DFT results

When tetragonal C2 In2 Sc3 Sr3 in P-4m2 is calculated with DFT-LDA, the computed band gap is 0.00 eV.

When tetragonal O5 Pb1 Rb6 in I4mm is calculated with PBE0@PBE, the computed smallest direct gap is 3.167 eV.

When Sr2ZrTiO6 in I4/m (-2.25% uniaxial strain along [110]) is calculated with HSE, the computed smallest direct gap is 4.211 eV.

We ran GGA-PBEsol on monoclinic Ge1 Pt3 Si3 Ti1 in Pm (-1% uniaxial strain along [010]) and found that its longest distance from Ti to its first shell of neighbours is 2.968 Å and its mean transverse strain is 0.362 %.

When tetragonal Al7 Ni1 in I4/mmm (+1.2% biaxial strain in the (001) plane) is calculated with MEAM (force field), the energy relative to the unstrained cell is 1.724 meV/atom and the mean in-plane stress, positive in tension is 1.500 GPa.

We ran PET-OMat-S+D3(BJ) (machine-learned potential) on beta-bismuth(I) iodide (+3% uniaxial strain along [100]) and found that its volume is 39.8 Å³ per atom. In experiments on unstrained BiI (C2/m), the volume is 39.78 Å³/atom (diffraction).

When monoclinic Ga1 O10 Sb4 V1 in Cm (-0.8% biaxial strain in the (001) plane) is calculated with GGA-PBE, the longest distance from V to its first shell of neighbours is 1.730 Å and the strain normal to the (001) plane is 0.190 %.

We ran r²SCAN on CuSn3O4 in P4mm (at 1.5 GPa) and found that its density of states within about 0.2 eV of the Fermi level is 0.197 states/eV per atom.

We ran GGA-PBE on orthorhombic S1 Se1 Sn2 in Pmm2 (-0.5% uniaxial strain along [010]) and found that its volume is 27.3 Å³ per atom.

When trigonal Mo2 S3 Se1 in P3m1 (+1.6% biaxial strain in the (0001) plane) is calculated with rev-vdW-DF2, the volume is 18.9 Å³ per atom.

When monoclinic cadmium metastannate (CdSnO3) in C2/m (+1.6% biaxial strain in the (100) plane) is calculated with GGA-PBEsol, the hole mass (harmonic mean over directions) is 2.843 m_e, the energy relative to the unstrained cell is 2.724 meV/atom and the mean in-plane stress, positive in tension is 2.158 GPa.

When trigonal C3 Pb2 Si3 Sn2 in P3m1 is calculated with rev-vdW-DF2, the formation energy is 0.36 eV per atom.

We ran GFN1-xTB (tight binding) on rhombohedral Bi2 Se1 Te2 in R-3m (remark: without LO-TO splitting) and found that its highest zone-center phonon frequency is 178 cm⁻¹. Experimentally, it has a highest zone-centre phonon of 154.6 cm⁻¹ (ordered tetradymite, quintuple layers Te-Bi-Se-Bi-Te, single crystal, 10 K, Raman scattering).

We ran GGA-PBEsol on monoclinic Bi4 Ca1 Cd4 Sr1 in P2/m (-1.5% biaxial strain in the (001) plane) and found that its computed band gap is 0.00 eV.

We ran GGA-PBEsol on trigonal Cu1 In1 Sn2 in P-3m1 (on the lattice of AuInSn2) and found that its density of states within about 0.2 eV of the Fermi level is 0.383 states/eV per atom and its mean Fermi velocity is 8.873 10⁵ m/s.

We ran GGA-PBE on rhombohedral caesium hexafluorobismuthate (CsBiF6) in R-3 (-0.5% biaxial strain in the (0001) plane) and found that its lattice constant a is 8.206 Å, its lattice constant c is 8.489 Å, its density is 4.587 g/cm³, its mean distance to the nearest neighbour is 2.182 Å, its shortest distance from F to its first shell of neighbours is 2.040 Å and its longest distance from F to its first shell of neighbours is 2.040 Å. As measured, unstrained CsBiF6 (R-3) has a = 7.93, c = 8.27 Å (powder).

When tetragonal Co2 Fe3 Ni1 in P4/mmm is calculated with EAM (force field), the volume is 11.4 Å³ per atom.

We ran LAK on rhombohedral Fe1 O3 Tl1 in R-3c (spins alternating (0001) planes) and found that its computed smallest direct gap is 1.213 eV.

We ran SevenNet-l3i5 (machine-learned potential) on monoclinic Ga1 O3 Y1 in C2/m and found that its formation energy is -2.70 eV per atom.

We ran GGA-PBE on wurtzite SiGe (-0.8% biaxial strain in the (0001) plane) (remark: without LO-TO splitting) and found that its highest zone-center phonon frequency is 405 cm⁻¹. When Si0.5Ge0.5 (diamond-type random alloy, Fd-3m) is measured, the highest zone-centre phonon is 490 cm⁻¹ (film, 300 K, Raman scattering).

We ran revPBE on hexagonal Ag1 Au1 In1 in P63/mmc (on the lattice of AuNiIn) and found that its computed band gap is 0.00 eV.

We ran SevenNet-0 (machine-learned potential) on rhombohedral Ca1 O6 Pb1 Zr2 in R3m and found that its volume is 15.0 Å³ per atom.

We ran PET-MAD-S 1.6+D3(BJ) (machine-learned potential) on stannite copper cadmium tin selenide (+3% uniaxial strain along [110]) and found that its energy relative to the unstrained cell is 3.702 meV/atom and its uniaxial stress, positive in tension is 1.652 GPa.

We ran r²SCAN on triclinic Cu1 F8 Na4 Pd1 in P-1 (+1.2% biaxial strain in the (001) plane) and found that its volume is 12.7 Å³ per atom.